First-principles data

orthorhombic ZnGeN₂, under biaxial strain of +3% in the (001) plane, other dimensions fixed by HSE06@PBE => calculated lowest direct bandgap 2.840 eV; vs experimental value: unstrained ZnGeN2 (orthorhombic, Pna21): band gap 3.3 eV (direct)
AlSbO4 (space group P3121) by SevenNet-l3i5 (machine-learned potential) => mean atomic volume 16.1 Å³ per atom
t-Te by DFT-PBEsol => shear modulus (VRH average) 24.99 GPa, polycrystalline Young's modulus (Hill) 61.66 GPa, C11 57.66 GPa, C12 13.76 GPa, C13 35.14 GPa, C33 90.73 GPa; vs experimental value: shear modulus 15.7 GPa (291 K), Young's modulus 41 GPa, C11 32.57 GPa (single crystal), C12 8.6 GPa (trigonal, adiabatic), C13 24.5 GPa (single crystal), C33 71.7 GPa (trigonal, single crystal, 298 K)
ordered AlP₀.₇₅As₀.₂₅ (space group #38), (001) in-plane biaxial strain of +2% by DFT-PBE => maximum first-shell Al–neighbour separation r_max 2.471 Å, strain perpendicular to the (001) plane -1.979 %
AuCu3-type YIn₃ by DFT (LDA) (remark: doubtful) => electronic density of states near the Fermi level (within about 0.2 eV) 0.474 states/eV per atom, avg. Fermi velocity vF 6.378 10⁵ m/s
scandium gallium oxide (ScGa₃O₆) (space group #8), under biaxial strain of +2.4% in the (001) plane, other dimensions fixed by PET-OMat-S (machine-learned potential) => strain energy per atom 5.991 meV atom⁻¹, half-trace of the in-plane stress tensor (compression negative) 2.306 GPa
Co2RuSi (space group Fm-3m) by DFT (LDA) => avg. Fermi velocity vF 1.705 10⁵ m/s, degree of spin polarisation around EF -57.26 %, maximum spin magnetic moment on a single atom 1.092 Bohr magnetons
barium zirconium hafnium oxide (Ba₃ZrHf₂O₉) (space group #123) by DFT-PBE => theoretical density 7.477 g/cm3, average nearest-neighbor distance 2.272 Å, lattice constant a 4.204 Å, cell length c 12.62 Å, mean distance between the hafnium site and the 5 closest atoms 2.099 Å